Ca3MnO4 in No. 12, +1% equibiaxial strain in (010), other strain components zero
functional: LDA+U
net spin moment: 0.62 μB per atom

Sn3GeSi2N8 in No. 6, +1.5% equibiaxial strain in (100), other strain components zero
functional: r2SCAN
energy difference ΔE with respect to the unstrained lattice: 6.178 meV atom⁻¹
avg. in-plane stress (+ = tension): 5.105 GPa

SnSb in P4/mmm, +0.75% uniaxial strain along [110]
functional: PBE+D3(BJ)
atomic volume: 28.2 Å^3/atom
observed: unstrained SnSb (Fm-3m): volume 28.79 Å³/atom (diffraction)

Fe7Ru in No. 229
functional: LDA
net spin moment: 1.84 μB per atom

LiAgCl2 in No. 166, -3% strain applied along the [0001] axis
functional: r2SCAN+rVV10
atomic volume: 18.6 Å^3/atom

LaGe2 in No. 191
functional: LDA
minimum optical phonon frequency ω_min at the Γ point (imaginary modes negative): 12.80 cm-1

BCT-ZnO, biaxial ε∥ = -0.5%, (001) plane
functional: PW91
atomic volume: 12.6 Å^3/atom
observed: unstrained ZnO (P63mc): volume 11.80 Å³/atom (diffraction)

TlBiSe2 in No. 166
functional: r2SCAN
calculated energy band gap: 0.23 eV

BaSr2Ti3O9 in No. 164, biaxial ε∥ = +2.25%, (0001) plane
functional: PBEsol
atomic volume: 12.5 Å^3/atom

PtPdSi2 in No. 31
functional: PET-MAD-S 1.6 (machine-learned potential)
atomic volume: 14.9 Å^3/atom

SiO2 in P1, +1% biaxial strain in the (001) plane
functional: PET-MAD-S 1.6 (machine-learned potential)
atomic volume: 17.2 Å^3/atom
observed: unstrained SiO2 (P1): volume 14.74 Å³/atom (diffraction)

ScPb2TaO6 in Pmm2
functional: r2SCAN+rVV10
remark: doubtful: it includes the strain energy of another functional's geometry
formation enthalpy: -2.66 eV/atom